Calculated properties

BiNiO3 (P21/m) | r2SCAN+U | hole effective mass at 15° from the a* axis 2.9 m₀ | m* of holes at 15° from the c-axis 3.9 m₀ | effective hole mass parallel to b 5.1 m₀
magnesium titanium iridium boride (Mg2TiIr5B2) (P4/mbm, No. 127) | DFT (r2SCAN) | reflectance (λ = 450 nm) 49 % | reflectance (λ = 550 nm) 47 % | reflectance (λ = 633 nm) 49 % | reflectance (λ = 650 nm) 50 %
Sr3MnBr8 (C222) | r2SCAN+U+rVV10 | E_hull 84 meV/atom | crystal density 3.57 g/cm^3
Cs-Rb-Tl compound CsRb14Tl27 (P-62m, No. 189) | DFT (r2SCAN) | Bader volume averaged over Cs sites 46.4 Å³ | Bader volume averaged over Rb sites 35.3 Å³ | Bader volume averaged over Tl sites 42.3 Å³
Zr5Si2Te2 (Cmce) | DFT (r2SCAN) (remark: metallic, and in good metals electrons carry most of the heat) | ratio of bulk modulus to shear modulus 1.72 | P-wave velocity VP 5.35 km s⁻¹ | sound velocity vT (shear mode) 3.06 km s⁻¹ | vm 3.40 km s⁻¹ | Debye temperature (ΘD) 367 K | κL,min 0.84 W/(m·K)
Pd-Pt-Au compound Pd7PtAu4 (P-1, No. 2) | DFT (r2SCAN) | Pd 4d orbital occupancy per atom 9.3 | DOS-weighted average of E − EF over occupied Pd 4d states -2.19 eV | Pt 5d orbital occupancy per atom 9.0 | DOS-weighted average of E − EF over occupied Pt 5d states -2.66 eV | Au 5d orbital occupancy per atom 9.7 | DOS-weighted average of E − EF over occupied Au 5d states -3.93 eV
SrPt2GeSi (P4/nmm, No. 129) | DFT (r2SCAN) | lightness in the CIE L*a*b* color space 81 | a* (CIELAB colour) -3 | b* 15 | C* value in CIELAB color space 15
Au2P2Se6 (C2/m, No. 12) | r2SCAN+rVV10 | reflectance (λ = 450 nm) 27 % | reflectance (λ = 550 nm) 30 % | reflectance (λ = 633 nm) 26 % | reflectance (λ = 650 nm) 26 %
thallium copper chromium fluoride (Tl3Cu2CrF9) (C2/m, No. 12) | hybrid DFT (HSE06) | computed VBM–CBM gap 0.00 eV
ZnPdTeO6 (P-31c, No. 163) | r2SCAN with spin–orbit coupling | spin splitting of the valence band 0.00 meV | VB spin-splitting coefficient α 0.00 eV Å | conduction band spin-splitting energy 0.00 meV | conduction-band spin-splitting constant α 0.00 eV Å
γ-MgH2 | DFT (r2SCAN) | shear modulus μ 36.5 GPa | Young modulus 88.3 GPa | negative ratio of transverse to axial strain 0.21 | crystal density 1.47 g/cm^3 | bulk modulus under hydrostatic loading 50.8 GPa | universal anisotropic index 0.19; vs lab value: bulk modulus = 44 GPa (295 K); MgH2 (P42/mnm): density = 1.45 g/cm³
Y-Mn-Fe compound YMn9Fe3 (C2/m, No. 12) | DFT (r2SCAN) | ωp 2.28 eV | root-mean-square Fermi velocity 2.18 ×10⁵ m/s | electrical resistivity times electron MFP 22.7 ×10⁻¹⁶ Ω m² | ħω_p,min 1.93 eV | maximum Drude plasma frequency 2.79 eV | ρ0λ along the best axis 16.0 ×10⁻¹⁶ Ω m²
Ca2CoWO6 (C2/m) | r2SCAN+U | valence-band separation Ev1 − Ev2 within the VBM spin channel 0.09 eV
rubidium thallium gallium bromide (Rb2TlGaBr4) (P2/m, No. 10) | r2SCAN+rVV10 | me* along b 0.40 m₀ | conduction-band effective mass along c 0.41 m₀ | effective mass of electrons normal to the (100) plane 0.84 m₀
magnesium manganese bromide (MgMn5Br12) (C2/m, No. 12) | hybrid DFT (HSE06) | computed VBM–CBM gap 4.11 eV
Zr-Cu-Ag-Al compound ZrCuAgAl (F-43m, No. 216) | DFT (r2SCAN) | interband contribution to ε2 at 3 eV 11 | interband contribution to ε2 at 5 eV 13